DFT results

compound; space group; case; theory; result; expt.
CaCoPdGe2; I-4m2; -; r²SCAN; B_0 94 GPa; -
C6Al2Cl10N2S4; P-1; at 6 GPa; rVV10; average electron effective mass 1.38 m_0; -
In3PAs2; Imm2; -; r²SCAN; "cell parameter a 4.273 angstrom; unit-cell parameter b 12.81 angstrom; lattice parameter c 6.036 angstrom; density 5.278 g/cm³; ⟨d_NN⟩ 2.589 angstrom; shortest P–neighbor distance in the first coordination shell 2.561 angstrom"; -
Nb₃Fe₂Au; P4/mmm; -; GGA-PBEsol; B_0 214 GPa; -
Pd₅Cu; Cmmm; -; GGA-PBEsol; calculated E_g 0.00 eV; -
K₂InYI₆; R3; -; HSE06; calculated E_g 3.45 eV; -
Ag₇Zr₆F₃₁; R-3; -; HSE06; "cell parameter a 14.03 angstrom; lattice parameter c 9.907 angstrom; density 5.576 g/cm³; ⟨d_NN⟩ 2.171 angstrom; shortest Ag–neighbor distance in the first coordination shell 2.479 angstrom; longest Ag bond length in the first coordination shell 3.162 angstrom"; a = 14.009, c = 9.79 Å
NpPt; Cmcm; +3% (001) biaxial strain; r²SCAN; magnetic moment per atom 2.08 μ_B/atom; -
La2LuAg; I4/mmm; -; r²SCAN; near-Fermi-level density of states (DOS, window half-width ≈ 0.2 eV) 1.022 states/eV per atom; -
CSe2; P42/mnm; at 1.5 GPa; GLLB-SC; calculated E_g (direct) 2.661 eV; -
Ge₃N; Cmmm; -; r2SCAN+rVV10; enthalpy of formation 0.54 eV atom⁻¹; -
Tl₂Te₅; C2/m; -; PET-MAD-S 1.6 (machine-learned potential); volume per atom 36.0 Å^3/atom; -
HfMnCoSn; F-43m; in the unit cell of TiMnCoSn; BEEF-vdW; "elastic stiffness constant C44 130.6 GPa; largest local spin magnetic moment μ_spin 0.000 μB; Hill-averaged Poisson ratio 0.275; longitudinal acoustic velocity (polycrystalline average) 5.800 km s⁻¹; transverse elastic wave velocity in the polycrystal 3.232 km s⁻¹; Debye temperature from elastic wave velocities 444.1 K"; -
Mg₂AlSbN₄; Pmn2₁; -; G0W0+BSE; BSE refractive index at 589 nm 2.305; -
Ir₃Si; I4/mcm; -; r²SCAN; "cell parameter a 5.254 angstrom; lattice parameter c 7.994 angstrom; density 18.20 g/cm³; ⟨d_NN⟩ 2.472 angstrom; shortest Ir–neighbor distance in the first coordination shell 2.421 angstrom; longest Ir bond length in the first coordination shell 3.084 angstrom"; a = 5.222, c = 7.954 Å (U3Si type), density = 18.511 g/cm³ (X-ray)
Sn2Cr3S8; C2/m; on the lattice of Sn2Cr3Se8; r²SCAN; "near-Fermi-level density of states (DOS, window half-width ≈ 0.4 eV) 0.225 states/eV per atom; spin polarisation of the electronic states near the Fermi level -10.28 %; largest local spin magnetic moment μ_spin 2.993 μB"; -